Be$_{4}$Si$_{2}$O$_{9}$H$_{2}$ in Cmc2$_{1}$, orthorhombic / rev-vdW-DF2 / V/N 8.9 A^3/atom [experimental value: volume = 8.94 Å³/atom (diffraction)]